Computed values

When a sheet of B2CTe (space group R3m) (2 layers) is calculated with optB86b-vdW, the density of states N(E) averaged over approximately E_F ± 0.2 eV is 0.250 states/eV per atom.
We ran DFT (r2SCAN) on the (010) surface of TiPtSi2 (space group Pmn21) (16.4 Å film) and found that its density of states N(E) averaged over approximately E_F ± 0.2 eV is 0.424 states/eV per atom.
We ran DFT-PBEsol on a (001) slab of rock-salt TiN (space group Fm-3m, #225) (film 6.4 angstroms in thickness) and found that its density of states N(E) averaged over approximately E_F ± 0.2 eV is 0.411 states/eV per atom.
When the (100) surface of TaNbCN (space group Imm2) (6.0 Å film) is calculated with DFT-PBEsol, the density of states N(E) averaged over approximately E_F ± 0.2 eV is 0.612 states/eV per atom.
When a thin film exposing the (001) face of TiSi2 (approx. thickness 7 Å, Sn instead of the outermost Si) is calculated with DFT-PBE, the density of states N(E) averaged over approximately E_F ± 0.2 eV is 0.581 states/eV per atom.
We ran DFT-PBE on a (11-20) slab of PTaC2 (space group R3m, #160) (film 9.1 angstroms in thickness) (remark: doubtful: the cells may differ in a second way, such as a distortion that only some of them made, so their differences needn't come from the stated change) and found that its density of states N(E) averaged over approximately E_F ± 0.2 eV is 0.425 states/eV per atom.
We ran DFT (r2SCAN) on La2Sn (space group P63/mmc) and found that its density of states N(E) averaged over approximately E_F ± 0.2 eV is 1.631 states/eV per atom.
We ran DFT-PBE on a (11-20) slab of Nb2CN (space group P3m1, #156) (film 6.5 angstroms in thickness) and found that its density of states N(E) averaged over approximately E_F ± 0.2 eV is 0.532 states/eV per atom.
We ran DFT-PBEsol on a thin film exposing the (110) face of IrCuAl2 (approx. thickness 8 Å, Pt instead of the outermost Al) and found that its density of states N(E) averaged over approximately E_F ± 0.2 eV is 0.646 states/eV per atom.
When a (101) slab of Ni2B (space group I4/mcm, #140) (film 4.8 angstroms in thickness) is calculated with DFT-PBEsol (remark: doubtful), the density of states N(E) averaged over approximately E_F ± 0.2 eV is 0.520 states/eV per atom.
We ran DFT-PBEsol on a (11-20) slab of PtPdSi4 (space group R-3m, #166) (film 8.7 angstroms in thickness) and found that its density of states N(E) averaged over approximately E_F ± 0.2 eV is 0.427 states/eV per atom.
We ran DFT-PBE on RhCo4Ni2 (space group R3m, #160) and found that its density of states N(E) averaged over approximately E_F ± 0.2 eV is 1.253 states/eV per atom, its DOS spin polarization near E_F is -62.80 % and its max. atomic spin moment m_s is 1.870 μ_B.
When a thin film exposing the (001) face of In (≈9-Å-thick layer) is calculated with DFT-PBEsol, the density of states N(E) averaged over approximately E_F ± 0.2 eV is 0.580 states/eV per atom.
When a (001) slab of nisbite (NiSb2) (film 7.8 angstroms in thickness) is calculated with DFT-PBE, the density of states N(E) averaged over approximately E_F ± 0.2 eV is 0.579 states/eV per atom.
We ran DFT (r2SCAN) on a (110) slab of YHg (space group Pm-3m, #221) (film 10.4 angstroms in thickness) (remark: doubtful) and found that its density of states N(E) averaged over approximately E_F ± 0.2 eV is 0.996 states/eV per atom.
When a (110) slab of CsCl-type BeNi (film 3.7 angstroms in thickness) is calculated with DFT (r2SCAN), the density of states N(E) averaged over approximately E_F ± 0.2 eV is 0.381 states/eV per atom.
When the (001) surface of Ag2PdSn (space group Pmmn) (10.3 Å film) is calculated with DFT-PBE, the density of states N(E) averaged over approximately E_F ± 0.2 eV is 0.334 states/eV per atom.
We ran DFT-PBEsol on a (110) slab of WNi4 (space group I4/m, #87) (film 12.0 angstroms in thickness) and found that its density of states N(E) averaged over approximately E_F ± 0.2 eV is 0.987 states/eV per atom.
When the (100) surface of WMoSi4 (space group C2/m) (15.6 Å film) is calculated with DFT-PBE, the density of states N(E) averaged over approximately E_F ± 0.2 eV is 0.283 states/eV per atom.
When an ultrathin sheet of HfTe2 (space group P-3m1, #164) (1L) is calculated with optB88-vdW, the density of states N(E) averaged over approximately E_F ± 0.2 eV is 0.284 states/eV per atom.
We ran DFT (LDA) on the (11-20) surface of LaCuO3 (space group R-3c) (5.5 Å film) and found that its density of states N(E) averaged over approximately E_F ± 0.2 eV is 0.567 states/eV per atom.
When ZrTa2C3 (space group P-3m1) is calculated with DFT (LDA), the density of states N(E) averaged over approximately E_F ± 0.2 eV is 0.293 states/eV per atom.
We ran DFT (r2SCAN) on a (100) slab of γ-MoNi3 (film 4.2 angstroms in thickness) and found that its density of states N(E) averaged over approximately E_F ± 0.2 eV is 0.826 states/eV per atom.
We ran DFT (LDA) on the (110) surface of Sc2ZnPb (space group P4/mmm) (9.8 Å film) and found that its density of states N(E) averaged over approximately E_F ± 0.2 eV is 1.111 states/eV per atom.
We ran DFT-PBEsol on a (110) slab of TaVRu2 (space group P4/mmm, #123) (film 8.3 angstroms in thickness) and found that its density of states N(E) averaged over approximately E_F ± 0.2 eV is 1.098 states/eV per atom.
When a (110) slab of Fe2CoNi (space group P4/mmm, #123) (film 4.1 angstroms in thickness) is calculated with DFT-PBEsol, the density of states N(E) averaged over approximately E_F ± 0.2 eV is 0.728 states/eV per atom, the DOS spin polarization near E_F is -60.03 % and the max. atomic spin moment m_s is 2.882 μ_B.
When LaMnSi2 (space group Cmcm, #63) is calculated with DFT-PBEsol, the density of states N(E) averaged over approximately E_F ± 0.2 eV is 0.443 states/eV per atom, the DOS spin polarization near E_F is -21.52 % and the max. atomic spin moment m_s is 1.788 μ_B. As measured, it has an ordered moment of 2.07 μB (for Mn, 2 K, neutron powder diffraction).
When a thin film exposing the (10-10) face of AuS (≈10-Å-thick layer) is calculated with DFT-PBEsol, the density of states N(E) averaged over approximately E_F ± 0.2 eV is 0.699 states/eV per atom.
We ran DFT-PBE on SrInAl2Sb (space group P3m1, #156) and found that its density of states N(E) averaged over approximately E_F ± 0.2 eV is 0.312 states/eV per atom.
When the (110) surface of MnFe2Co (space group P4mm) (6.0 Å film) is calculated with DFT-PBE, the density of states N(E) averaged over approximately E_F ± 0.2 eV is 1.354 states/eV per atom, the DOS spin polarization near E_F is 0.89 % and the max. atomic spin moment m_s is 3.141 μ_B.
We ran DFT-PBE on a (010) slab of CoCuSi2 (space group Pmn21, #31) (film 15.5 angstroms in thickness) and found that its density of states N(E) averaged over approximately E_F ± 0.2 eV is 0.407 states/eV per atom.
When 3R-TaS2 (space group R3m) is calculated with PBE+D3(BJ), the density of states N(E) averaged over approximately E_F ± 0.2 eV is 0.729 states/eV per atom and the Fermi-surface average of v_F is 2.785 10⁵ m/s.